Simulation summary

We ran PET-OMat-S (machine-learned potential) on InWO$_{3}$ (Pm-3m, #221) (+1.5% uniaxial strain along [001]) (remark: without LO-TO splitting) and found that its highest phonon wavenumber at q = 0 (without LO–TO splitting) is 505 cm-1. When a sheet of PbSe is calculated with GFN1-xTB (tight binding) (remark: without LO-TO splitting), the highest phonon wavenumber at q = 0 (without LO–TO splitting) is 200 cm-1. When MoAg (P-6m2) is calculated with PW91 (remark: without LO-TO splitting), the highest phonon wavenumber at q = 0 (without LO–TO splitting) is 187 cm-1. When InGaN$_{2}$ (Pmc2$_{1}$, #26) (+0.75% uniaxial strain along [010]) is calculated with PET-MAD-S 1.6 (machine-learned potential) (remark: without LO-TO splitting), the highest phonon wavenumber at q = 0 (without LO–TO splitting) is 656 cm-1. When In2GaAlN4 (I-4) (+1.5% biaxial strain in the (001) plane) is calculated with GGA-PBEsol (remark: without LO-TO splitting), the highest phonon wavenumber at q = 0 (without LO–TO splitting) is 658 cm-1. When Cu3Au-type Ni$_{3}$Pt is calculated with GGA-PBE (remark: without LO-TO splitting), the highest phonon wavenumber at q = 0 (without LO–TO splitting) is 246 cm-1. When SrCaCu$_{2}$Sb$_{2}$ (P-3m1, #164) is calculated with PET-OMat-S (machine-learned potential) (remark: without LO-TO splitting), the highest phonon wavenumber at q = 0 (without LO–TO splitting) is 185 cm-1. As measured, unstrained AlSb (F-43m) has a highest zone-centre phonon of 319 cm⁻¹ (infrared reststrahlen reflectivity). We ran GGA-PBEsol on AlSb (aluminium antimonide) (Cmcm, #63) (+3% uniaxial strain along [010]) (remark: without LO-TO splitting) and found that its highest phonon wavenumber at q = 0 (without LO–TO splitting) is 259 cm-1. We ran PET-OMAD-S+D3(BJ) (machine-learned potential) on Al$_{2}$SeS (R3m, #160) (remark: without LO-TO splitting) and found that its highest phonon wavenumber at q = 0 (without LO–TO splitting) is 481 cm-1. In the lab, YTaO4 (M fergusonite (monoclinic)) shows a highest zone-centre phonon of 825 cm⁻¹ (Raman-active modes only, Raman spectroscopy). We ran MACE-MPA-0 (machine-learned potential) on YTaO4 (Cmmm) (remark: without LO-TO splitting) and found that its highest phonon wavenumber at q = 0 (without LO–TO splitting) is 771 cm-1. We ran PET-OMat-S (machine-learned potential) on BiGa$_{2}$N$_{3}$ (P3m1, #156) (remark: without LO-TO splitting) and found that its highest phonon wavenumber at q = 0 (without LO–TO splitting) is 608 cm-1. Measurements on SiO2 (P3221) at ambient pressure find a highest zone-centre phonon of 1157 cm⁻¹ (1.5 K, infrared reflectivity fit). We ran LDA on α-quartz SiO2 (P3221) (at 4.5 GPa) (remark: without LO-TO splitting) and found that its highest phonon wavenumber at q = 0 (without LO–TO splitting) is 1132 cm-1. We ran PET-OMat-S (machine-learned potential) on HfW$_{2}$Ti$_{5}$C$_{8}$ (C2/m, #12) (remark: without LO-TO splitting) and found that its highest phonon wavenumber at q = 0 (without LO–TO splitting) is 731 cm-1. We ran GGA-PBEsol on Ta$_{2}$Mo (P-3m1, #164) (remark: without LO-TO splitting) and found that its highest phonon wavenumber at q = 0 (without LO–TO splitting) is 203 cm-1. When MgB$_{2}$ZrO$_{6}$ (R-3, #148) is calculated with MACE-MPA-0 (machine-learned potential) (remark: without LO-TO splitting), the highest phonon wavenumber at q = 0 (without LO–TO splitting) is 1179 cm-1. When Y2PICl2 (Pmmm) is calculated with PET-MAD-S 1.6 (machine-learned potential) (remark: without LO-TO splitting), the highest phonon wavenumber at q = 0 (without LO–TO splitting) is 248 cm-1. When Mg$_{4}$As$_{2}$Se (P-6m2, #187) is calculated with PET-OMat-S (machine-learned potential) (remark: without LO-TO splitting), the highest phonon wavenumber at q = 0 (without LO–TO splitting) is 421 cm-1. As measured, Si0.5Ge0.5 (diamond-type random alloy, Fd-3m) has a highest zone-centre phonon of 490 cm⁻¹ (film, 300 K, Raman scattering). When wurtzite SiGe (P63mc) (+2.4% uniaxial strain along [11-20]) is calculated with r²SCAN (remark: without LO-TO splitting), the highest phonon wavenumber at q = 0 (without LO–TO splitting) is 412 cm-1. When alpha-strontium disilicide (-4.5% biaxial strain in the (111) plane) is calculated with r²SCAN (remark: without LO-TO splitting), the highest phonon wavenumber at q = 0 (without LO–TO splitting) is 471 cm-1. When SnSi$_{3}$ (P-4m2, #115) (+1.5% biaxial strain in the (001) plane) is calculated with PET-OMat-S (machine-learned potential) (remark: without LO-TO splitting), the highest phonon wavenumber at q = 0 (without LO–TO splitting) is 434 cm-1. We ran r2SCAN+rVV10 on InGaTe$_{2}$ (P6$_{3}$mc, #186) (remark: without LO-TO splitting) and found that its highest phonon wavenumber at q = 0 (without LO–TO splitting) is 248 cm-1. When BaPbZr$_{2}$O$_{6}$ (Pmm2, #25) is calculated with MACE-MPA-0 (machine-learned potential) (remark: without LO-TO splitting), the highest phonon wavenumber at q = 0 (without LO–TO splitting) is 690 cm-1. We ran SevenNet-l3i5 (machine-learned potential) on Au$_{2}$PbPSb (Amm2, #38) (remark: without LO-TO splitting) and found that its highest phonon wavenumber at q = 0 (without LO–TO splitting) is 357 cm-1. Experiment gives unstrained Cu2O (cuprite, Pn-3m) a highest zone-centre phonon of 605 cm⁻¹ (single crystal, infrared reflectance with Kramers-Kronig transformation). We ran rigid-ion Morse (force field) on Cu2O (Pn-3m) (-1.5% uniaxial strain along [111]) (remark: without LO-TO splitting) and found that its highest phonon wavenumber at q = 0 (without LO–TO splitting) is 713 cm-1. We ran PET-OMAD-S (machine-learned potential) on AuZr$_{2}$ (I4/mmm, #139) (remark: without LO-TO splitting) and found that its highest phonon wavenumber at q = 0 (without LO–TO splitting) is 208 cm-1. We ran LDA on Zn$_{2}$TeS (P4/mmm, #123) (remark: without LO-TO splitting) and found that its highest phonon wavenumber at q = 0 (without LO–TO splitting) is 197 cm-1. We ran PET-MAD-S 1.6 (machine-learned potential) on TaNbCN (P4/mmm, #123) (remark: without LO-TO splitting) and found that its highest phonon wavenumber at q = 0 (without LO–TO splitting) is 520 cm-1. When RbS$_{4}$I (F-43m, #216) is calculated with MACE-MPA-0 (machine-learned potential) (remark: without LO-TO splitting), the highest phonon wavenumber at q = 0 (without LO–TO splitting) is 289 cm-1. When an atomically thin sheet of CuTe (cupric telluride) (+1% biaxial strain in its plane) is calculated with PBE+D3 (remark: without LO-TO splitting), the highest phonon wavenumber at q = 0 (without LO–TO splitting) is 197 cm-1. When MgZnSe2 (R3m) is calculated with PET-OMat-S+D3(BJ) (machine-learned potential) (remark: without LO-TO splitting), the highest phonon wavenumber at q = 0 (without LO–TO splitting) is 300 cm-1. When Ga$_{6}$PAs$_{5}$ (P3m1, #156) is calculated with PET-OMat-S (machine-learned potential) (remark: without LO-TO splitting), the highest phonon wavenumber at q = 0 (without LO–TO splitting) is 344 cm-1. We ran PET-OMat-S (machine-learned potential) on Co$_{3}$Cu (Cmmm, #65) (remark: without LO-TO splitting) and found that its highest phonon wavenumber at q = 0 (without LO–TO splitting) is 282 cm-1.